Ta₂RuCoSi₂(112̄0) surface [No. 166], t_film = 7.8 Å by r²SCAN+rVV10 => near-Fermi-level density of states (DOS, window half-width ≈ 0.2 eV) 0.746 states/eV per atom
ZrNb2N [P4/nmm] by DFT (LDA) => near-Fermi-level density of states (DOS, window half-width ≈ 0.2 eV) 0.736 states/eV per atom
Rh₂Al₃ [No. 164] by DFT-PBEsol => near-Fermi-level density of states (DOS, window half-width ≈ 0.2 eV) 0.574 states/eV per atom
Zr₄NbC₄(001) surface [No. 87], t_film = 9.3 Å by DFT-HSE06 => near-Fermi-level density of states (DOS, window half-width ≈ 0.2 eV) 0.341 states/eV per atom
palladium phosphide sulfide(001) surface [No. 198], t_film = 14.5 Å by DFT-r2SCAN => near-Fermi-level density of states (DOS, window half-width ≈ 0.2 eV) 0.330 states/eV per atom
HfZr₄Zn(110) surface [No. 123], t_film = 8.9 Å by DFT-r2SCAN => near-Fermi-level density of states (DOS, window half-width ≈ 0.2 eV) 1.522 states/eV per atom
Ag8Sn3 [C2/m], (100) surface, 13.6 Å film by DFT-HSE06 => near-Fermi-level density of states (DOS, window half-width ≈ 0.2 eV) 0.257 states/eV per atom
ZrTiPdIn(110) surface [No. 99], t_film = 6.4 Å by rev-vdW-DF2 => near-Fermi-level density of states (DOS, window half-width ≈ 0.2 eV) 0.880 states/eV per atom
tetragonal Heusler MnRh₂Sb(100) surface, t_film = 8.2 Å by BLYP => near-Fermi-level density of states (DOS, window half-width ≈ 0.2 eV) 0.634 states/eV per atom, spin polarisation in the vicinity of the Fermi level 24.62 %, maximum local spin moment 4.183 μB
MnNiSTe [No. 160], 2D form, 2 monolayers by DFT-r2SCAN (remark: doubtful) => near-Fermi-level density of states (DOS, window half-width ≈ 0.2 eV) 0.436 states/eV per atom, spin polarisation in the vicinity of the Fermi level 38.45 %, maximum local spin moment 4.093 μB
Cr₂Te₂BrI [No. 25] by r²SCAN+rVV10 => near-Fermi-level density of states (DOS, window half-width ≈ 0.2 eV) 0.198 states/eV per atom, spin polarisation in the vicinity of the Fermi level 66.34 %, maximum local spin moment 3.333 μB
L12 Ni₃Fe(311) surface, t_film = 6.3 Å by optPBE-vdW => near-Fermi-level density of states (DOS, window half-width ≈ 0.2 eV) 1.049 states/eV per atom, spin polarisation in the vicinity of the Fermi level -65.93 %, maximum local spin moment 2.976 μB
TaVWSi₆ [No. 42] by DFT-PBEsol => near-Fermi-level density of states (DOS, window half-width ≈ 0.2 eV) 0.304 states/eV per atom, arithmetic mean of the Voigt and Reuss shear moduli 163.0 GPa, VRH-averaged elastic modulus E 385.4 GPa, Poisson's ratio (Voigt–Reuss–Hill average) 0.182, speed of sound (longitudinal, polycrystalline) 7.239 km s⁻¹, transverse wave speed cT in a polycrystalline solid 4.513 km s⁻¹
IrRh3 [Pmmm], (110) surface, 10.9 Å film by WC (remark: doubtful) => near-Fermi-level density of states (DOS, window half-width ≈ 0.2 eV) 1.377 states/eV per atom
TiPdAu(100) surface [No. 107], t_film = 8.3 Å by DFT-PBEsol => near-Fermi-level density of states (DOS, window half-width ≈ 0.2 eV) 1.139 states/eV per atom
HfCoSi₃(100) surface [No. 65], t_film = 5.7 Å by DFT-HSE06 => near-Fermi-level density of states (DOS, window half-width ≈ 0.2 eV) 0.488 states/eV per atom
HfNb₂Si₂ [No. 127] by DFT-PBEsol => near-Fermi-level density of states (DOS, window half-width ≈ 0.2 eV) 0.222 states/eV per atom
lanthanum cobalt oxyphosphide [No. 129] by vdW-DF-C09 => near-Fermi-level density of states (DOS, window half-width ≈ 0.2 eV) 0.368 states/eV per atom, spin polarisation in the vicinity of the Fermi level 2.19 %, maximum local spin moment 0.508 μB; vs observed: ordered moment = 0.295 μB (powder, for Co, dc magnetisation in the ferromagnetic phase)
V₃Ru₄Zn(112̄0) surface [No. 166], t_film = 6.3 Å by DFT-HSE06 => near-Fermi-level density of states (DOS, window half-width ≈ 0.2 eV) 0.476 states/eV per atom
RuCo3 [P-3m1], (10-10) surface, 6.7 Å film by HSEsol => near-Fermi-level density of states (DOS, window half-width ≈ 0.2 eV) 0.426 states/eV per atom, spin polarisation in the vicinity of the Fermi level -22.26 %, maximum local spin moment 2.155 μB
FeCoSi [P-62m], (10-10) surface, 5.1 Å film by r²SCAN+SOC => near-Fermi-level density of states (DOS, window half-width ≈ 0.2 eV) 0.772 states/eV per atom, maximum local spin moment 2.783 μB, max. abs. orbital moment on a single atom 0.049 μB
Sr3Ni3Ga4 [R3m], (11-20) surface, 15.4 Å film by DFT-HSE06 => near-Fermi-level density of states (DOS, window half-width ≈ 0.2 eV) 0.367 states/eV per atom
YNi₂Zn [No. 51] by r²SCAN+rVV10 => near-Fermi-level density of states (DOS, window half-width ≈ 0.2 eV) 0.674 states/eV per atom
Co₃Ga₄(0001) surface [No. 166], t_film = 12.8 Å by r²SCAN+rVV10 => near-Fermi-level density of states (DOS, window half-width ≈ 0.2 eV) 0.645 states/eV per atom